Compound, Space group, Theory, Mean atomic volume [Å3/atom], measured
Pb3In4GeTe4, Pm, rVV10, 37.9, -
Al7Co2Fe2, C2/m, PET-OMat-S (machine-learned potential), 13.3, -
TiO2-II, Pbcn, r2SCAN+rVV10, 10.2, TiO2 (P42/mnm): volume 10.41 Å³/atom (diffraction)
Zr4AuAg, P4/mmm, PET-OMAD-S (machine-learned potential), 20.5, -
Rh5Ti, Cmmm, r2SCAN meta-GGA, 13.9, -
TiS3, P2_1/m, HSE06+D3, 18.4, "volume 18.12 Å³/atom (293 K, diffraction)"
TlLiCl4, C2/m, rVV10, 24.2, -
Co3NiPt4, P1, EAM (force field), 12.8, -
Mg3HgTe4, P-43m, PBEsol+D3, 32.6, -
Sr2CdO3, P-3m1, DFT (PBEsol), 15.3, -
Sn8Rh4La3Ca, Cm, PET-OMat-S (machine-learned potential), 23.7, -
Al3Mn4, I4/mmm, DFT (PBEsol), 11.7, -
In3Co, P4_2/mnm, r2SCAN meta-GGA, 20.5, volume 20.70 Å³/atom (diffraction)
Sn2Au2CuAg, Cmme, PET-OMat-S (machine-learned potential), 19.9, -
Ni5Sc, Cmmm, DFT (PBEsol), 12.3, Ni5Sc (P6/mmm): volume 12.34 Å³/atom (diffraction)
Hg2NCl, P6_3/mmc, r2SCAN meta-GGA, 26.5, -
CrPtNi3, C2/m, r2SCAN meta-GGA, 11.6, -
CuGdS2, P2_1/c, MACE-MPA-0 (machine-learned potential), 19.2, volume 18.79 Å³/atom (diffraction)
SnPb3F12, P4/mmm, HSE06 hybrid DFT, 22.3, -
Sn5SiN8, R-3m, DFT (PBEsol), 12.3, -
PbSnBe2Sb4, I-4, r2SCAN meta-GGA, 28.8, -
GaInSb2, Pmn2_1, DFT (PBEsol), 31.5, -
Pd3RhNi, Cm, DFT (PBEsol), 13.6, -
Y2O, Fddd, SevenNet-0 (machine-learned potential), 20.2, -
ZrHf3S2Se6, Pm, HSE06+D3, 25.1, -
AgLiC2, P-6m2, HSE06 hybrid DFT, 16.9, -
SrGe2I5Br, Cm, rev-vdW-DF2, 38.3, -
Bi3Sb2Te2, C2/m, SevenNet-0 (machine-learned potential), 36.3, -
AgAuZrHf, P4mm, PET-OMAD-S (machine-learned potential), 19.1, -
Zn5Au2Mg, C2/m, HSE06 hybrid DFT, 16.7, -
Zr4TiZn, P4/mmm, DFT (PBEsol), 19.8, -
Ir3CoTi4As4, P-43m, SevenNet-l3i5+D3(BJ) (machine-learned potential), 16.7, -